{"compound": "ordered ReSTe0.5Se0.5", "space_group": "Imm2", "method": "HISS", "mean atomic volume [Å³/atom]": 19.8}
{"compound": "SrRhGa", "space_group": "P4/nmm", "system": "+0.75% isotropic strain within the (001) plane", "method": "AM05", "mean atomic volume [Å³/atom]": 23.6}
{"compound": "CaYIr4", "space_group": "F-43m", "system": "+1% isotropic strain within the (001) plane", "method": "OFR2", "mean atomic volume [Å³/atom]": 17.8}
{"compound": "Cd3SeTe2", "space_group": "I-4m2", "method": "r2SCAN", "mean atomic volume [Å³/atom]": 33.0}
{"compound": "ordered LaZn0.5Cd1.5", "space_group": "P-6m2", "method": "HSE06", "mean atomic volume [Å³/atom]": 26.3}
{"compound": "ZrTe2S6", "space_group": "C2/m", "system": "-2% isotropic strain within the (001) plane", "method": "r2SCAN+D3(BJ)", "mean atomic volume [Å³/atom]": 23.6}
{"compound": "AuAs", "space_group": "Imma", "method": "PBEsol", "mean atomic volume [Å³/atom]": 19.7}
{"compound": "KNO2 (potassium nitrite)", "space_group": "C2", "method": "PBEsol", "mean atomic volume [Å³/atom]": 18.2, "expt.": "KNO2 (Cm): volume = 18.41 Å³/atom (diffraction)"}
{"compound": "sphalerite-type cadmium selenide", "system": "+1.5% [110] uniaxial strain", "method": "optB86b-vdW", "mean atomic volume [Å³/atom]": 29.2, "expt.": "unstrained CdSe (P63mc): volume = 28.05 Å³/atom (diffraction)"}
{"compound": "ScAlGe", "space_group": "I4/mmm", "method": "r2SCAN", "mean atomic volume [Å³/atom]": 17.9}
{"compound": "Heusler MnPd2In", "system": "under 5 GPa pressure", "method": "HSE06", "mean atomic volume [Å³/atom]": 15.9}
{"compound": "Sc2GaP", "space_group": "Cmcm", "method": "LDA", "mean atomic volume [Å³/atom]": 18.2}
{"compound": "cubic niobium monocarbide", "method": "PET-OMAD-S (machine-learned potential)", "mean atomic volume [Å³/atom]": 11.0, "expt.": "volume = 11.16 Å³/atom (diffraction)"}
{"compound": "NbMn", "space_group": "Pm-3m", "method": "LAK", "mean atomic volume [Å³/atom]": 15.1}
{"compound": "InGa3Al4P8", "space_group": "R3m", "method": "HSE06", "mean atomic volume [Å³/atom]": 21.1}
{"compound": "AgCuGa2Te3S", "space_group": "Cm", "method": "LDA", "mean atomic volume [Å³/atom]": 25.0}
{"compound": "MnAu2Ga", "space_group": "Fm-3m", "method": "r2SCAN+rVV10", "mean atomic volume [Å³/atom]": 16.2}
{"compound": "CaGa2S2Te2", "space_group": "C2", "method": "PET-OMAD-S+D3(BJ) (machine-learned potential)", "mean atomic volume [Å³/atom]": 26.4}
{"compound": "AgInTe2 (silver indium telluride)", "space_group": "I-42d", "method": "r2SCAN", "mean atomic volume [Å³/atom]": 34.1, "expt.": "volume = 33.02 Å³/atom (diffraction)"}
{"compound": "InAlN2", "space_group": "R3m", "method": "HSE06", "mean atomic volume [Å³/atom]": 12.9}
{"compound": "Ba2InSi3", "space_group": "Cm", "method": "HSEsol", "mean atomic volume [Å³/atom]": 27.1}
{"compound": "Mg2GeZn2O5", "space_group": "R3m", "method": "MACE-MPA-0 (machine-learned potential)", "mean atomic volume [Å³/atom]": 13.1}
{"compound": "BSF", "space_group": "Amm2", "method": "r2SCAN+D3(BJ)", "mean atomic volume [Å³/atom]": 17.3}
{"compound": "YScSe2", "space_group": "P4/mmm", "method": "MS-B86bl", "mean atomic volume [Å³/atom]": 22.6}